Calculated properties

With DFT (r2SCAN), we obtain for CuMn2Se4 (space group Fd-3m) (spins parallel) (remark: doubtful) a volume per atom of 20.4 Å³ per atom. Calculations on Ni2PdSn2 (space group P3m1) (+1% biaxial strain in the (0001) plane) with DFT (r2SCAN) yield a volume per atom of 16.5 Å³ per atom. Calculations on Ti3RuZn2 (space group P4/mmm) with DFT (PBEsol) yield a volume per atom of 14.6 Å³ per atom. With DFT (PBEsol), we obtain for ordered CdSe0.5Te0.5 (space group P3m1) a volume per atom of 30.9 Å³ per atom. With EAM (force field), we obtain for Co2Cu3Pt3 (space group Pm) a volume per atom of 12.3 Å³ per atom. With DFT (PBEsol), we obtain for CaIrIn2 (space group Cmcm) a volume per atom of 21.9 Å³ per atom. Calculations on Ir3CuAl6 (space group P3m1) with DFT (PBEsol) yield a volume per atom of 15.4 Å³ per atom. Calculations on SrLaCuS3 (space group Cmcm) (+1.6% uniaxial strain along [010]) with DFT (PBEsol) yield a volume per atom of 23.1 Å³ per atom. With DFT (r2SCAN), we obtain for BaScIrO6 (space group P312) a volume per atom of 15.7 Å³ per atom. Calculations on TiHfZrTaSe8 (space group Cm) (at 4 GPa) with r2SCAN+D3(BJ) yield a volume per atom of 21.6 Å³ per atom. Calculations on ordered Zn0.4Cd0.6S0.6Se0.4 (space group R3m) with DFT (PBEsol) yield a volume per atom of 23.8 Å³ per atom. Calculations on ordered Cd0.2Zn0.8Se0.6Te0.4 (space group Cm) with DFT (PBEsol) yield a volume per atom of 25.5 Å³ per atom. Calculations on Ni3Ag2In (space group C2) with DFT (r2SCAN) yield a volume per atom of 14.3 Å³ per atom. With hybrid DFT (HSE06), we obtain for AgCu2In5 (space group Cm) (-1.6% biaxial strain in the (001) plane) a volume per atom of 20.7 Å³ per atom. With SCAN+rVV10, we obtain for Ag2AuIn (space group P4/mmm) a volume per atom of 17.8 Å³ per atom. With DFT (r2SCAN), we obtain for ordered AlAs0.4Sb0.6 (space group R-3m) a volume per atom of 21.3 Å³ per atom. Calculations on zinc-blende GaN (space group F-43m) (+1.6% uniaxial strain along [110]) with hybrid DFT (HSE06) yield a volume per atom of 11.5 Å³ per atom. Experiment gives unstrained GaN (P63mc) a volume of 11.52 Å³/atom (diffraction). Calculations on PtP (space group R-3m) (-4.5% biaxial strain in the (0001) plane) with PET-MAD-S 1.6 (machine-learned potential) yield a volume per atom of 17.0 Å³ per atom. With DFT (r2SCAN), we obtain for LiZrCoPb (space group P4/nmm) a volume per atom of 16.9 Å³ per atom. With MACE-MPA-0 (machine-learned potential), we obtain for Ge3AsO4F3 (space group R3) (at 8 GPa) a volume per atom of 13.7 Å³ per atom. Calculations on YTe (space group P-6m2) with DFT (r2SCAN) yield a volume per atom of 29.6 Å³ per atom. Experiment gives YTe (Fm-3m) a volume of 28.30 Å³/atom (diffraction). With DFT (PBEsol), we obtain for NbSi (space group Cmmm) a volume per atom of 15.4 Å³ per atom. With DFT (PBEsol), we obtain for ordered Y2GeSe0.5S0.5 (space group R3m) a volume per atom of 23.8 Å³ per atom. With DFT (LDA), we obtain for Cu2HgSnS4 (space group I-42m) (at 6 GPa) a volume per atom of 19.0 Å³ per atom.